How well do first-principles methods describe Li6Eu5Sn9 (Cmcm)?

Volume. Calculations give 26.03 Å³/atom with r2SCAN. Experiment gives 26.21 Å³/atom (293 K, diffraction).